First-principles data

Q: What does hybrid DFT (HSE06) give for LaAgZn<sub>2</sub> in #160?
A: The computed E<sub>gap</sub> is 0.00 eV.

Q: What does PBEsol+U give for cuprite (cuprous oxide) (+2% biaxial strain in the (110) plane)?
A: The strain-induced change in total energy is 1.088 meV atom⁻¹ and the mean in-plane normal stress in the tension-positive convention is 0.751 GPa.

Q: What does rev-vdW-DF2 give for 3R-molybdenum disulfide in #160 (remark: without LO-TO splitting)?
A: The highest optical phonon frequency at Γ is 457 cm^-1.
As measured, MoS2 (P63/mmc) has a highest zone-centre phonon of 470 cm⁻¹ (300 K, infrared reflectivity).

Q: What does PET-OMat-S (machine-learned potential) give for ordered Ca<sub>2</sub>Zn<sub>0.5</sub>Cd<sub>0.5</sub>As<sub>2</sub> in #8?
A: The V/N is 25.1 Å³ per atom.

Task: estimate the hybrid DFT (HSE06) result for TiPd<sub>7</sub> in #225.
Answer: ν<sub>VRH</sub> 0.341, longitudinal sound speed in the polycrystalline material 4.955 km s⁻¹, speed of sound (shear waves, polycrystal) 2.435 km s⁻¹ and θ<sub>D</sub> from the mean sound velocity 331.2 K

Q: What does r2SCAN+rVV10 give for NaInI<sub>4</sub> (sodium tetraiodoindate) in #82?
A: The computed E<sub>gap</sub> is 3.31 eV.

Q: What does r2SCAN+rVV10 give for Y<sub>2</sub>CuZnBi<sub>2</sub>O<sub>2</sub> in #115?
A: The formation enthalpy is -1.78 eV atom⁻¹.

Task: estimate the PET-OMat-S (machine-learned potential) result for Au<sub>2</sub>Zn in #36.
Answer: formation enthalpy -0.16 eV atom⁻¹

Q: What does hybrid DFT (HSE06) give for HfZr3Pt2N2 in P3m1?
A: The computed E<sub>gap</sub> is 0.00 eV.

Task: estimate the hybrid DFT (HSE06) result for CsBr<sub>2</sub> in #12.
Answer: a-axis lattice constant 9.406 Å, b-axis lattice constant 6.860 Å, c-axis lattice parameter 8.980 Å, ρ 3.356 g/cm^3, ⟨d<sub>NN</sub>⟩ 2.998 Å and Cs–neighbour distance averaged over the 8 closest atoms 3.779 Å

Q: What does rVV10 give for Hf2TiSe6 in R-3 (remark: without LO-TO splitting)?
A: The highest optical phonon frequency at Γ is 229 cm^-1.

Task: estimate the DFT (PBEsol) result for ordered AlP<sub>0.25</sub>As<sub>0.25</sub>Sb<sub>0.5</sub> in #160.
Answer: formation enthalpy -0.25 eV atom⁻¹

Task: estimate the DFT-LDA result for InAlSi2 in P4/mmm.
Answer: average DOS within approximately ±0.2 eV of the Fermi level 0.452 states/eV per atom and mean Fermi velocity ⟨v<sub>F</sub>⟩ 9.876 10⁵ m/s

Task: estimate the DFT (PBEsol) result for MgYCu2 in Fm-3m.
Answer: bulk elastic modulus 78 GPa

Task: estimate the DFT (r2SCAN) result for tetragonal platinum(II) sulfide (+1.5% shear strain between [110] and [001]).
Answer: strain-induced change in total energy 0.380 meV atom⁻¹ and stress in shear 0.435 GPa

Q: What does hybrid DFT (HSE06) give for Mg6Pd2Cu in P-3m1?
A: The formation enthalpy is -0.41 eV atom⁻¹.

Q: What does DFT (PBEsol) give for Ru<sub>3</sub>Si in #123?
A: The formation enthalpy is -0.28 eV atom⁻¹.

Q: What does DFT (PBEsol) give for La<sub>2</sub>IrCuC in #123?
A: The formation enthalpy is -0.31 eV atom⁻¹.

Q: What does DFT (PBEsol) give for Ti<sub>2</sub>GaC in #160?
A: The resistivity ρ at 300 K is 14.3 μΩ-cm.

Task: estimate the DFT (PBEsol) result for Mg<sub>2</sub>CoZn<sub>2</sub>Cu in #12.
Answer: V/N 14.3 Å³ per atom

Q: What does DD-RSH-CAM give for AsOF in #2 (at 8 GPa)?
A: The computed E<sub>gap</sub> is 6.14 eV.

Task: estimate the WC result for RbAgSe in P63/mmc (remark: doubtful: it includes the strain energy of another functional's geometry).
Answer: formation enthalpy -0.66 eV atom⁻¹

Q: What does DFT (PBEsol) give for SrPd<sub>2</sub>Ge<sub>2</sub> in #139?
A: The 300 K lattice-scattering resistivity in the basal plane is 34.95 μΩ-cm, the c-axis resistivity due to electron-phonon scattering at 300 K is 23.86 μΩ-cm, the electron-phonon coupling strength λ is 0.729 and the mean free path l<sub>e</sub> of conduction electrons at 300 K is 4.145 nm.

Q: What does DFT (r2SCAN) give for Ru<sub>5</sub>Rh<sub>3</sub> in #38?
A: The V/N is 13.6 Å³ per atom.

Q: What does optB88-vdW give for MoMn2Pt in P4/mmm (remark: doubtful)?
A: The V/N is 13.3 Å³ per atom.

Q: What does vdW-DF-cx give for Rh3NiGa2 in P-3m1 (remark: doubtful: it includes the strain energy of another functional's geometry)?
A: The formation enthalpy is -0.45 eV atom⁻¹.

Q: What does OFR2 give for Sn<sub>3</sub>Se<sub>2</sub>I<sub>2</sub> in #12?
A: The V/N is 33.7 Å³ per atom.

Q: What does DFT (r2SCAN) give for PtCd5 in P-6m2?
A: The ρ is 10.52 g/cm^3, the ⟨d<sub>NN</sub>⟩ is 2.938 Å, the a-axis lattice constant is 3.103 Å, the c-axis lattice parameter is 14.33 Å and the ⟨d<sub>NN</sub>⟩ (Cd site, 12-fold coordination) is 3.065 Å.

Task: estimate the DFT (PBEsol) result for PtCu5 in P-62m.
Answer: bulk elastic modulus 184 GPa

Q: What does optPBE-vdW give for TiCr<sub>2</sub>SiC<sub>4</sub> in #156?
A: The V/N is 11.1 Å³ per atom.

Task: estimate the DFT (PBEsol) result for SnCGeSi<sub>5</sub> in #25 (+6.75% shear strain between [001] and [010]) (remark: without LO-TO splitting).
Answer: highest optical phonon frequency at Γ 677 cm^-1

Q: What does DFT (r2SCAN) give for K<sub>4</sub>CdN<sub>2</sub> in #166?
A: The ρ is 2.829 g/cm^3, the ⟨d<sub>NN</sub>⟩ is 2.505 Å, the a-axis lattice constant is 5.132 Å, the c-axis lattice parameter is 22.91 Å and the average distance from the K site to the atoms in its nearest-neighbour shell is 3.178 Å.